Within r2SCAN+D3(BJ), monoclinic Ta4NbSe10 (Cm, No. 8) is found to have an average volume per atom of 22.1 Å^3/atom.
cubic BiTe (Fm-3m, No. 225) (-0.75% biaxial strain in the (001) plane) was studied in OFR2, where its average volume per atom equals 32.3 Å^3/atom. As measured, unstrained BiTe (Fm-3m) has a volume of 33.85 Å³/atom (diffraction).
AlB2-type TiB2 (P6/mmm) (+2.25% shear strain between [1-100] and [11-20]) was studied in WC, where its N(E) within ~0.2 eV of E_F equals 0.134 states/eV per atom.
Within GGA-PBEsol, beta-Mn-type Mo3Al2C is found to have an average volume per atom of 13.2 Å^3/atom.
Within r²SCAN, orthorhombic Cu2Au3Sn (Cmmm, No. 65) is found to have a N(E) within ~0.2 eV of E_F of 0.280 states/eV per atom.
Within r2SCAN+rVV10, cubic Co11Si5 (Pm-3m, No. 221) is found to have a N(E) within ~0.4 eV of E_F of 0.539 states/eV per atom, a spin polarization near E_F of -34.13 % and a largest local spin magnetic moment μ_spin of 1.749 μB.
rhombohedral Cd3MnTe4 (R3m, No. 160) (spins ferromagnetic) was studied in GGA-PBEsol, where its magnetic moment per atom equals 0.62 μB/atom.
Within r²SCAN, tetragonal MgCd4O5 (I4/m, No. 87) is found to have an average volume per atom of 12.5 Å^3/atom.